Computed values

* WMnRuAl (F-43m, no. 216): MACE-MPA-0 (machine-learned potential) mean atomic volume 13.7 A^3/atom
* Li4SrSb2 (R-3m, no. 166): PBEsol stiffness matrix element C13 9.61 GPa, stiffness matrix element C33 66.91 GPa, stiffness matrix element C44 20.21 GPa, ν_VRH 0.175, aggregate compressional wave velocity V_P 4.244 km s⁻¹, polycrystalline shear wave velocity 2.665 km s⁻¹
* ZnSiN2 (P3m1), at 9 GPa: r2SCAN0 calculated E_g (direct) 3.325 eV
* CdSnS2 (R-3m, no. 166), at the lattice parameters of PbSnS2: LDA calculated E_g (direct) 0.423 eV
* GaSnSe3 (P-31m, no. 162), (0001)-plane biaxial strain: +1.5%, cell clamped out of plane: r2SCAN+D3(BJ) mean nearest-neighbor separation 2.588 Å, shortest center-to-vertex distance in the Se coordination polyhedron 2.568 Å, longest center-to-vertex distance in the Se coordination polyhedron 2.669 Å
* In5P2As3 (R3m): PBE0+SOC calculated electronic band gap 1.15 eV [experimental value: In5P2As3 (alloy, F-43m): band gap 0.79 eV (film, 77 K, photoluminescence)]
* ordered Sn0.125Si0.875 (P-4m2, no. 115), (001)-plane biaxial strain: +2.4%, cell clamped out of plane: r²SCAN mean nearest-neighbor separation 2.434 Å, shortest center-to-vertex distance in the Si coordination polyhedron 2.409 Å, longest center-to-vertex distance in the Si coordination polyhedron 2.578 Å
* Sr2MgSb2 (Cmc21, no. 36), uniaxial strain ∥ [001]: -2.4%, transverse dimensions constant: PET-MAD-S 1.6 (machine-learned potential) strain energy 2.203 meV per atom, uniaxial stress (tension positive) -0.859 GPa
* InHgBi2P2 (Pm): PBEsol lowest Γ-point phonon frequency excluding acoustic modes (imaginary reported as negative) 47.50 cm⁻¹
* ZrRuRhZn (Pmmm): HSE06 mean atomic volume 15.1 A^3/atom
* ordered PbS0.25Se0.5Te0.25 (P2/m, no. 10): GFN1-xTB (tight binding) bulk modulus 100 GPa
* copper aluminum selenide (CuAlSe2) (P3m1, no. 156): HSE06 calculated electronic band gap 0.16 eV [experimental value: CuAlSe2 (I-42d): band gap 2.6 eV]
* Ti3Rh2Ag (P4/mmm, no. 123): r²SCAN E_f -0.51 eV atom⁻¹
* Ba2CuTeO6 (I4/mmm, no. 139): SevenNet-l3i5 (machine-learned potential) (remark: without LO-TO splitting) highest-frequency Γ mode without LO–TO splitting 631 cm⁻¹
* Ca4Zn4S5Se3 (P3m1): LDA (remark: doubtful: it includes the strain energy of another functional's geometry) E_f -1.24 eV atom⁻¹
* GeTiO4 (Cmmm, no. 65), at the lattice parameters of GeSiO4: HSE06 calculated E_g (direct) 3.243 eV
* KInS2 (I-4m2, no. 119): PET-OMat-S+D3(BJ) (machine-learned potential) bulk modulus 35 GPa
* Sr2CuAl (R3m, no. 160): LDA (remark: doubtful) avg. Fermi velocity v_F 2.743 10⁵ m/s
* Ti3Mn2Fe (P4/mmm, no. 123), under biaxial strain of +1.5% in the (001) plane: LDA (VWN) calculated electronic band gap 0.00 eV
* lonsdaleite elemental silicon, under biaxial strain of +2% in the (11-20) plane: r²SCAN calculated electronic band gap 0.48 eV [experimental value: unstrained Si (4-layer polytype, P63/mmc): band gap 1.2 eV (optical transmission)]
* MgZrCu4 (F-43m): SevenNet-l3i5 (machine-learned potential) E_f -0.17 eV atom⁻¹
* La2IrNi (R3m, no. 160): LDA (remark: doubtful: it includes the strain energy of another functional's geometry) E_f -0.38 eV atom⁻¹
* ordered Cd0.4Zn0.6O (Cm, no. 8), uniaxially strained by -1.2% along [100]: r²SCAN (remark: without LO-TO splitting) highest-frequency Γ mode without LO–TO splitting 555 cm⁻¹
* Hf2RhCu3 (P4mm, no. 99): r²SCAN density of electronic states g(E) within roughly 0.2 eV on either side of the Fermi level 0.453 states/eV per atom
* MnSi4 (Im-3m, no. 229): HSE06 (remark: doubtful) mean atomic volume 15.4 A^3/atom
* K2NaAsBr2Cl4 (I4/mmm, no. 139): DD-r2SCANH calculated E_g (direct) 5.114 eV
* Mg2CdZn3S6 (P3m1): r2SCAN0 calculated E_g (direct) 4.119 eV
* Hf2PtS6 (P-3m1, no. 164): optB88-vdW mean atomic volume 21.0 A^3/atom
* SbO2At (Cmcm, no. 63): rVV10 mean atomic volume 21.7 A^3/atom
* MgY2Ni2 (Immm, no. 71), under an applied pressure of 1.5 GPa: r²SCAN lattice constant a 4.319 Å, lattice parameter b 5.603 Å, lattice parameter c 8.071 Å, mass density 5.433 g cm⁻³, mean nearest-neighbor separation 2.633 Å, mean distance d_avg of the 10 nearest atoms from the Ni site 2.863 Å
* ScGaAlN3 (Imm2, no. 44), under an applied pressure of 5 GPa: PBEsol lowest Γ-point phonon frequency excluding acoustic modes (imaginary reported as negative) 172.7 cm⁻¹, mean κ_lat (T = 300 K) 10.93 W/m·K, orientation-averaged phonon thermal conductivity at 300 K for isotopically pure material 10.96 W/m·K
* cubic double perovskite barium zinc tungstate: BEEF-vdW lowest Γ-point phonon frequency excluding acoustic modes (imaginary reported as negative) 99.77 cm⁻¹